## sodium indate (NaInO$_{2}$) in No. 166
optB86b-vdW results
calculated E$_{gap}$: 2.05 eV
measured: band gap 3.9 eV (rhombohedral delafossite, powder, diffuse reflectance spectroscopy)

## sodium chlorate (NaClO$_{3}$) in No. 198
optB88-vdW results
E$_{f}$: -0.80 eV/atom
measured: formation enthalpy -365.8 kJ/mol (298 K)

## cubic silicon hexaboride
BEEF-vdW results
remark: from a calculation that gave no moduli
elastic stiffness coefficient c$_{11}$: 399 GPa
elastic stiffness coefficient c$_{12}$: 21.1 GPa
elastic stiffness coefficient c$_{13}$: 21.1 GPa
elastic stiffness coefficient c$_{33}$: 399 GPa
elastic stiffness coefficient c$_{44}$: -10.2 GPa
elastic stiffness coefficient c$_{66}$: -10.2 GPa

## KAg$_{2}$PS$_{4}$ in No. 121
revPBE+D3 results
calculated E$_{gap}$: 1.08 eV
measured: band gap 2.92 eV (powder, optical absorption edge)

## thallium(I) telluride (Tl$_{2}$Te) in No. 15
PET-OMat (a learned potential that was trained on PBE), at its own relaxed structure and not DFT's results
mean atomic volume: 36.3 Å^3/atom
measured: volume 32.68 Å³/atom (293 K, diffraction)

## h-yttrium indium oxide
r²SCAN+D3 results
ε$_{inf}$: 4.05

## rock salt titanium nitride in No. 225
r²SCANh results
remark: the same as its TO mode, since it is a metal in this method
zone-centre longitudinal optic mode frequency: 536 cm⁻¹

## RbOs$_{2}$O$_{6}$ in No. 227
BEEF-vdW results
mean atomic volume: 14.9 Å^3/atom
measured: volume 14.37 Å³/atom (300 K, diffraction)

## Ga$_{2}$Sn$_{2}$S$_{5}$ in No. 33
r²SCANh results
lattice constant a: 12.542 Å
cell length b: 6.322 Å
c: 10.976 Å
measured: a = 12.41, b = 6.22, c = 10.88 Å (diffraction, on the paper's own axes)

## CaPtO3 in Cmcm
DFT (PBEsol) results
calculated minimum direct energy gap: 1.33 eV

## Bi2Mo3O12 in P21/c
rVV10 results
remark: it relaxed far from the starting structure
E$_{f}$: -1.96 eV/atom

## Na2SO3 in P-3
revPBE results
lattice constant a: 5.619 Å
c: 6.433 Å
measured: a = 5.44, c = 6.13 Å (G3_2)

## 1T-TiS2 in P-3m1
PET-OMATPES (a learned potential that was trained on r²SCAN), at its own relaxed structure and not DFT's results
mean atomic volume: 20.2 Å^3/atom
measured: volume 19.14 Å³/atom (diffraction)

## InAlP2 in I-42d
LAK results
mean atomic volume: 23.5 Å^3/atom

## indium fluoride (InF$_{3}$) in No. 167, geometry optimized with r2SCAN
G₀W₀@r²SCAN results
calculated E$_{gap}$: 8.54 eV
measured: band gap 8.2 eV

## chromium(III) oxychloride (CrOCl) in No. 59, structure optimized with r2SCAN+rVV10+U
CAM-B3LYP results
calculated E$_{gap}$: 6.68 eV
measured: band gap 2.8 eV

## Ni$_{31}$Si$_{12}$ in No. 150
HSE06 hybrid DFT results
spin magnetic moment μ$_{S}$ on the nickel atom: 0.00 μB

## wolframite-type MnMoO4 in P2/c
DFT (PBE) results
lattice constant a: 4.732 Å
cell length b: 5.773 Å
c: 4.973 Å
angle between the a and c axes: 90.65 °

## BiMn2O5 in Pbam
vdW-DF3-opt2 results
bulk elastic modulus: 152 GPa
measured: bulk modulus 138 GPa (synchrotron powder XRD in diamond anvil cell)

## type-a potassium copper fluoride
r²SCANh results
mean atomic volume: 13.3 Å^3/atom
measured: volume 13.48 Å³/atom (diffraction)

## zero-dimensional perovskite tetracesium lead hexabromide in No. 167
revTPSS results
E$_{f}$: -1.66 eV/atom

## La$_{4}$FeSb$_{2}$Se$_{10}$ in No. 57
PBE0 results
calculated minimum direct energy gap: 2.49 eV

## ceria (CeO2) in Fm-3m, on the r2SCAN+D4 structure
r2SCAN meta-GGA results
ε$_{inf}$: 6.91
measured: electronic permittivity 5.31 (single crystal, transmissivity and reflectivity)

## CuCd(SeO$_{3}$)$_{2}$ in No. 14, geometry optimized with r2SCAN
mTASK results
calculated minimum direct energy gap: 2.10 eV